Calculated properties

Sb2SeSTe (space group P2/m) by LDA -> atomic volume 26.4 Å^3/atom
lautite (CuAsS) (space group Pnma) by PET-MAD-S 1.6 (machine-learned potential) -> atomic volume 19.3 Å^3/atom [lab value: volume 19.35 Å³/atom (298 K, diffraction)]
SnSi3O8 (space group C2/m) by PBEsol -> atomic volume 8.8 Å^3/atom
Pt$_3$Pd$_3$Si$_2$Ge (space group P$\bar{6}$) by PBEsol -> atomic volume 14.5 Å^3/atom
CoCu (space group C2/m) by MEAM (force field) -> atomic volume 11.6 Å^3/atom
pilsenite (Bi$_4$Te$_3$) (space group R$\bar{3}$m) by SevenNet-l3i5 (machine-learned potential) -> atomic volume 35.9 Å^3/atom [lab value: volume 34.22 Å³/atom (diffraction)]
Si$_3$C (space group Fmm2) by LDA -> atomic volume 15.1 Å^3/atom
InAuSb$_2$ (space group R3m) by PET-MAD-S 1.6 (machine-learned potential) -> atomic volume 31.7 Å^3/atom
CoSbS (space group P2$_1$3) by PBEsol -> atomic volume 15.9 Å^3/atom [lab value: CoSbS (Pmn21): volume 17.15 Å³/atom (diffraction)]
ordered Cd$_{0.25}$Mg$_{0.75}$S$_{0.75}$Se$_{0.25}$ (space group R3m) by PBEsol -> atomic volume 23.9 Å^3/atom
ScGaGeSiO$_7$ (space group P1) by r2SCAN -> atomic volume 11.3 Å^3/atom
ordered Hf$_{0.5}$Zr$_{0.5}$O$_2$ (space group P2$_1$) by SevenNet-0+D3(BJ) (machine-learned potential) -> atomic volume 11.6 Å^3/atom